{"compound": "scandium oxysulfide (Sc2O2S)", "space_group": "P63/mmc", "experimental value": "volume 13.43 Å³/atom (diffraction)", "method": "PET-OMat-S+D3(BJ) (machine-learned potential)", "V/N [Å3/atom]": 13.4}
{"compound": "Cu2Ga3NiZr3", "space_group": "P-62m", "method": "PET-OMat-S (machine-learned potential)", "V/N [Å3/atom]": 16.2}
{"compound": "CsHS", "space_group": "P21/m", "method": "GGA-PBEsol", "V/N [Å3/atom]": 29.5}
{"compound": "CaSi3Zn4", "space_group": "P4/mmm", "method": "PET-OMat-S (machine-learned potential)", "V/N [Å3/atom]": 18.0}
{"compound": "Rb3Sc3Se5Te", "space_group": "Cm", "method": "r²SCAN+D3(BJ)-ATM", "V/N [Å3/atom]": 28.2}
{"compound": "O6SnSrTe", "space_group": "P312", "method": "GGA-PBEsol", "V/N [Å3/atom]": 14.6}
{"compound": "MgSc2Au", "space_group": "P4/mmm", "method": "r²SCAN", "V/N [Å3/atom]": 20.9}
{"compound": "Rh4Ti", "space_group": "I4/mmm", "method": "MACE-MPA-0 (machine-learned potential)", "V/N [Å3/atom]": 14.4}
{"compound": "CuHfMoZr", "space_group": "P4mm", "method": "SevenNet-0 (machine-learned potential)", "remark": "doubtful: it relaxed to a cell whose proportions differ from the given one's by over 8%", "V/N [Å3/atom]": 18.2}
{"compound": "tetra-auricupride (AuCu)", "system": "-1% uniaxial strain parallel to [110]", "experimental value": "unstrained AuCu (P4/mmm): volume 14.39 Å³/atom (diffraction)", "method": "PET-OMat-S (machine-learned potential)", "V/N [Å3/atom]": 14.9}
{"compound": "Ag5Hf", "space_group": "P4/mmm", "system": "biaxially strained by -1% in the (001) plane", "method": "r²SCAN", "V/N [Å3/atom]": 17.9}
{"compound": "BaN2Zr", "space_group": "P4/nmm", "method": "WC", "V/N [Å3/atom]": 17.8}
{"compound": "Ag2AlPd2", "space_group": "I4/mmm", "method": "EAM (force field)", "remark": "doubtful: it relaxed to a cell whose proportions differ from the given one's by over 8%", "V/N [Å3/atom]": 15.9}
{"compound": "PtRh3", "space_group": "Pm-3m", "method": "GGA-PBEsol", "V/N [Å3/atom]": 13.9}
{"compound": "ScBr2I", "space_group": "C2/m", "system": "at 2 GPa", "method": "HSE06+D3(BJ)", "V/N [Å3/atom]": 28.8}
{"compound": "Au2Sn2Sr", "space_group": "P21/m", "method": "BEEF-vdW", "V/N [Å3/atom]": 27.0}